Calculated properties

Au2 Br2 Cl1 Cu1 (No. 156) | r2SCAN+rVV10 | calculated energy band gap: 0.00 eV
ordered W$_{0.8}$Mo$_{0.2}$ (No. 166), biaxially strained by +2% in the (0001) plane | EAM (force field) | V/N: 16.3 Å³/atom
Ag1 Cl2 Li1 (No. 166), uniaxial strain ∥ [1$\bar{1}$00]: -1.6% | PBEsol | V/N: 18.4 Å³/atom
cuprous chromite (No. 12) | PET-OMat-S (machine-learned potential) (remark: doubtful) | V/N: 11.5 Å³/atom [expt.: CuCrO2 (R-3m): volume 10.91 Å³/atom (diffraction)]
ordered Zr$_{0.5}$Ti$_{0.5}$O$_{2}$ (No. 65), uniaxial strain ∥ [001]: -0.75% | PBE | calculated energy band gap: 2.07 eV [expt.: unstrained Zr0.5Ti0.5O2 (alloy, Pbcn): band gap 3.65 eV (diffuse reflectance at room temperature)]
Hg1 S2 Se1 Zn2 (No. 156) | Stillinger-Weber (force field) | single-crystal elastic constant C44: 25.24 GPa | ν (Hill average): 0.348 | polycrystalline longitudinal sound velocity: 4.349 km s⁻¹ | transverse elastic wave velocity in the polycrystal: 2.099 km s⁻¹ | elastic Debye temperature θ$_{D}$: 249.4 K
Ge2 N4 Si1 (No. 11), biaxially strained by +1% in the (001) plane | HSE06@PBE | calculated min. direct gap: 4.589 eV
In6SbAs5 (P3m1) | MACE-MPA-0 (machine-learned potential) (remark: without LO-TO splitting) | highest-frequency Γ mode without LO–TO splitting: 209 cm^-1
TiNbO4 (Cmmm), -3% biaxial strain in the (100) plane | LAK | calculated energy band gap: 0.00 eV
Al1 Ga1 In2 O6 (No. 146), at 3 GPa | PBEsol | length of lattice vector a: 5.189 Å | lattice parameter c: 13.47 Å | theoretical density: 6.698 g/cm3 | nearest-neighbor distance averaged over all atoms: 1.949 Å | d$_{min}$(Al–first shell): 1.884 Å | first-shell Al bond distance (max.): 1.978 Å
lanthanum yttrium oxide (No. 8), biaxially strained by -1% in the (001) plane | LDA (remark: doubtful) | hole conductivity effective mass (directional harmonic mean): 1.892 m_e
Al2 In4 N1 Sb5 (No. 156) | PBEsol | V/N: 29.5 Å³/atom
Ga1 Nb1 O7 Sr3 (No. 107), biaxially strained by +2% in the (001) plane | MACE-MPA-0 (machine-learned potential) | strain energy: 6.069 meV atom⁻¹ | mean in-plane stress σ$_{∥}$ (positive = tensile): 3.413 GPa
Co3 Pt1 Si8 (No. 65), at 4 GPa | PET-OMAD-S (machine-learned potential) | V/N: 12.9 Å³/atom
ordered Ge$_{0.5}$Sn$_{0.5}$O$_{2}$ (No. 216) | PBE0@PBE | calculated min. direct gap: 4.738 eV
Co1 La2 Ni1 (No. 160), at 2 GPa | PBEsol | average DOS within approximately ±0.2 eV of the Fermi level: 1.220 states/eV per atom
C2 Si1 Zr1 (No. 156) | PBEsol (remark: doubtful) | effective mass of electrons: 0.65 m_e
Fe1 Ni1 (No. 123), in the unit cell of FePd | PBEsol | nearest-neighbor distance averaged over all atoms: 2.643 Å | ⟨d⟩ from the Ni site to its 12 NNs: 2.650 Å
ordered Hf$_{0.5}$Zr$_{0.5}$O$_{2}$ (No. 7) | PBEsol | shortest distance between zirconium and a neighbouring atom: 2.032 Å
Sn2Si2CGe3 (Cmm2) | SevenNet-l3i5 (machine-learned potential) | V/N: 22.0 Å³/atom
iron selenide (No. 67), +2.4% biaxial (001) strain at constant perpendicular cell length | LAK | max. atomic spin moment m$_{s}$: 2.951 μB
Ge2MoCrTe6, sheet, +2% uniaxial strain in its plane, at right angles to a shortest lattice vector | rSCAN | electron affinity (EA): 4.83 eV
HfNbO4 (P-4m2) | PBEsol | average DOS within approximately ±0.2 eV of the Fermi level: 0.642 states/eV per atom
ordered PbS$_{0.5}$Se$_{0.5}$ (No. 123), biaxially strained by -1.2% in the (001) plane | PBEsol | strain energy: 4.132 meV atom⁻¹ | mean in-plane stress σ$_{∥}$ (positive = tensile): -1.992 GPa
stishovite (SiO2) (P42/mnm), +1.5% uniaxial strain along [110] | non-SCC DFTB (tight binding) | V/N: 7.6 Å³/atom [expt.: unstrained SiO2 (P42/mnm): volume 7.75 Å³/atom (diffraction)]
zinc-blende aluminum nitride, +2% uniaxial deformation along [001], cell otherwise fixed | r2SCAN (remark: without LO-TO splitting) | highest-frequency Γ mode without LO–TO splitting: 650 cm^-1 [expt.: AlN (F-43m): highest zone-centre phonon 646 cm⁻¹ (film, infrared spectroscopic ellipsometry)]
3R-molybdenum disulfide | PBE+D3(BJ) | V/N: 17.2 Å³/atom [expt.: volume 17.61 Å³/atom (diffraction)]
InGaAlAs3 (Imm2), +1.5% biaxial strain in the (100) plane | PET-OMAD-S (machine-learned potential) | strain energy: 4.223 meV atom⁻¹ | mean in-plane stress σ$_{∥}$ (positive = tensile): 1.794 GPa
Au2 Mo1 O6 Ti1 (No. 123) | PBE | Voigt–Reuss–Hill shear modulus: 47.89 GPa | isotropic Young's modulus in the Voigt–Reuss–Hill (VRH) scheme: 132.0 GPa | single-crystal elastic constant C11: 310.0 GPa | single-crystal elastic constant C12: 126.2 GPa | single-crystal elastic constant C13: 121.0 GPa | single-crystal elastic constant C33: 267.1 GPa
C1 Ge4 Pb1 Si4 (No. 44) | r2SCAN | formation energy from the elements: 0.31 eV per atom
rutile hafnium oxide | LDA | single-crystal elastic constant C44: 108.3 GPa | ν (Hill average): 0.305 [expt.: HfO2 (phase not stated): Poisson's ratio 0.2]
GeSi3O8 (C2/m), +0.75% biaxial strain in the (010) plane | PET-MAD-S 1.6 (machine-learned potential) | strain energy: 1.361 meV atom⁻¹ | mean in-plane stress σ$_{∥}$ (positive = tensile): 3.443 GPa